W2SSe3 [P-3m1], ordered P-3m1 structure with 20% unlike-atom pairs; rev-vdW-DF2; lattice parameter a 3.268 Å; c-axis lattice parameter 25.85 Å; volumetric mass density 8.845 g/cm3; average nearest-neighbor distance 2.504 Å
Ba3SnS5 [I4/mcm], biaxial ε_∥ = +3%, (001) plane; DFT (PBEsol); lattice parameter a 8.608 Å; c-axis lattice parameter 13.98 Å; volumetric mass density 4.431 g/cm3; average nearest-neighbor distance 2.735 Å; shortest Sn nearest-neighbour distance 2.363 Å; maximum distance from Sn to its first-shell neighbors 2.363 Å
BaCoSO [Cmcm]; DFT (PBEsol); lattice parameter a 3.895 Å; unit cell dimension b 12.50 Å; c-axis lattice parameter 6.019 Å; volumetric mass density 5.538 g/cm3; average nearest-neighbor distance 2.226 Å; shortest S nearest-neighbour distance 2.263 Å [measured: a = 3.988, b = 12.755, c = 6.107 Å (X-ray powder diffraction, on the paper's own axes)]
Ga3NO3 [R-3m], +2% [11-20] uniaxial strain; DFT (PBE); lattice parameter a 5.926 Å; c-axis lattice parameter 14.72 Å; volumetric mass density 5.956 g/cm3; average nearest-neighbor distance 1.949 Å; shortest O nearest-neighbour distance 1.935 Å; maximum distance from O to its first-shell neighbors 2.125 Å
ZrPtS4, sheet, +1% uniaxial strain in its plane, at right angles to a shortest lattice vector; DFT (PBEsol); lattice parameter a 3.582 Å; unit cell dimension b 5.874 Å; average nearest-neighbor distance 2.434 Å; height difference Δz between the highest and lowest atoms 2.981 Å; shortest Zr nearest-neighbour distance 2.547 Å; maximum distance from Zr to its first-shell neighbors 2.561 Å
BaSrZr2O6 [I-42m]; r2SCAN meta-GGA; lattice parameter a 5.850 Å; c-axis lattice parameter 8.408 Å; volumetric mass density 5.810 g/cm3; average nearest-neighbor distance 2.223 Å
Ag2CrO4 [Cmcm]; DFT (PBEsol); lattice parameter a 5.993 Å; unit cell dimension b 9.140 Å; c-axis lattice parameter 6.872 Å; volumetric mass density 5.853 g/cm3; average nearest-neighbor distance 1.824 Å [measured: Ag2CrO4 (Pnma): density = 5.62 g/cm³ (298 K)]
tetragonal BaTiO3 [P4mm]; DFT (PBEsol); lattice parameter a 3.968 Å; c-axis lattice parameter 4.070 Å; volumetric mass density 6.045 g/cm3; average nearest-neighbor distance 2.089 Å; shortest Ti nearest-neighbour distance 1.840 Å; maximum distance from Ti to its first-shell neighbors 2.229 Å [measured: a = 3.98, c = 4.018 Å (tetragonal), density = 6.017 g/cm³]
InGaSe2 [Pmn21]; DFT (PBEsol); lattice parameter a 3.967 Å; unit cell dimension b 4.514 Å; c-axis lattice parameter 10.60 Å; volumetric mass density 5.994 g/cm3; average nearest-neighbor distance 2.518 Å
NbWMo2S8 [P-6m2], at a pressure of 0.5 GPa; PBE+D3(BJ); lattice parameter a 3.181 Å; c-axis lattice parameter 23.85 Å; volumetric mass density 5.760 g/cm3; average nearest-neighbor distance 2.415 Å; shortest W nearest-neighbour distance 2.412 Å; maximum distance from W to its first-shell neighbors 2.412 Å
La2AgGe3Si3 [Amm2]; DFT (PBEsol); lattice parameter a 4.168 Å; unit cell dimension b 4.035 Å; c-axis lattice parameter 22.44 Å; volumetric mass density 6.052 g/cm3; average nearest-neighbor distance 2.580 Å
cubic RuO4, biaxial ε_∥ = +1.2%, (111) plane; r2SCAN+D3(BJ); lattice parameter a 8.389 Å; volumetric mass density 3.715 g/cm3; average nearest-neighbor distance 1.689 Å; shortest Ru nearest-neighbour distance 1.688 Å; maximum distance from Ru to its first-shell neighbors 1.689 Å; perpendicular strain ε_⊥ along the (111) normal -0.674 % [measured: unstrained RuO4 (brown): density = 3.29 g/cm³]
V2HfTa2C5 [Immm], biaxial ε_∥ = +1.6%, (010) plane; r2SCAN meta-GGA; lattice parameter a 3.155 Å; unit cell dimension b 4.381 Å; c-axis lattice parameter 15.69 Å; volumetric mass density 10.76 g/cm3; average nearest-neighbor distance 2.165 Å; shortest Ta nearest-neighbour distance 2.188 Å
Ge3Si5C5Sn3 [P3m1], +1% [1-100] uniaxial strain; rev-vdW-DF2; lattice parameter a 3.395 Å; c-axis lattice parameter 26.62 Å; volumetric mass density 4.872 g/cm3; average nearest-neighbor distance 2.085 Å; shortest C nearest-neighbour distance 1.857 Å; maximum distance from C to its first-shell neighbors 2.214 Å
BaYAs [I4/mmm], +2% biaxial strain in the (110) plane; DFT (PBE); lattice parameter a 4.487 Å; c-axis lattice parameter 17.93 Å; volumetric mass density 5.543 g/cm3; average nearest-neighbor distance 2.970 Å; shortest As nearest-neighbour distance 2.890 Å; maximum distance from As to its first-shell neighbors 3.541 Å
CdMnTi2O6 [R3]; DFT (PBE); lattice parameter a 5.225 Å; c-axis lattice parameter 14.62 Å; volumetric mass density 5.176 g/cm3; average nearest-neighbor distance 1.946 Å; shortest Mn nearest-neighbour distance 2.103 Å; maximum distance from Mn to its first-shell neighbors 2.290 Å
Ta2N2PBr [Pc]; PBE+D3(BJ); lattice parameter a 8.445 Å; unit cell dimension b 5.147 Å; c-axis lattice parameter 5.238 Å; volumetric mass density 7.514 g/cm3; average nearest-neighbor distance 2.219 Å; conventional unit cell angle β 103.6 °
Rb3Cl2Br [P-6m2], -1.2% [0001] uniaxial strain; DFT (PBE); lattice parameter a 4.683 Å; c-axis lattice parameter 12.37 Å; volumetric mass density 2.879 g/cm3; average nearest-neighbor distance 3.379 Å; shortest Br nearest-neighbour distance 3.456 Å; maximum distance from Br to its first-shell neighbors 3.456 Å
Na2BaMn6O14 [C2]; PBE+U; lattice parameter a 13.90 Å; unit cell dimension b 8.532 Å; c-axis lattice parameter 5.189 Å; conventional unit cell angle β 90.50 °
CdGeO3 [R-3c], biaxial ε_∥ = +1%, (0001) plane; DFT (PBEsol); lattice parameter a 5.332 Å; c-axis lattice parameter 12.84 Å; volumetric mass density 7.343 g/cm3; average nearest-neighbor distance 1.985 Å; shortest O nearest-neighbour distance 1.931 Å; maximum distance from O to its first-shell neighbors 1.931 Å [measured: unstrained CdGeO3 (diopside type, C2/c): density = 5.7 g/cm³ (direct density measurement)]
Co4Pd [Cmcm]; DFT (PBE); lattice parameter a 13.13 Å; unit cell dimension b 4.410 Å; c-axis lattice parameter 4.113 Å; volumetric mass density 9.544 g/cm3; average nearest-neighbor distance 2.452 Å; shortest Co nearest-neighbour distance 2.421 Å
Pb2TeS [P4/mmm], at a pressure of 1 GPa; DFT (PBEsol); lattice parameter a 4.361 Å; c-axis lattice parameter 6.173 Å; volumetric mass density 8.121 g/cm3; average nearest-neighbor distance 3.084 Å; average distance from the Pb site to its 6 nearest neighbors 3.084 Å
Co23B3C3 [R3m]; DFT (PBE); lattice parameter a 7.321 Å; c-axis lattice parameter 17.93 Å
NiAs-type TiSb, +1% [0001] uniaxial strain; DFT (PBEsol); lattice parameter a 3.963 Å; c-axis lattice parameter 6.272 Å; volumetric mass density 6.604 g/cm3; average nearest-neighbor distance 2.774 Å; shortest Sb nearest-neighbour distance 2.774 Å; maximum distance from Sb to its first-shell neighbors 2.774 Å [measured: unstrained TiSb (NiAs type, P63/mmc): a = 4.07 Å (X-ray diffraction)]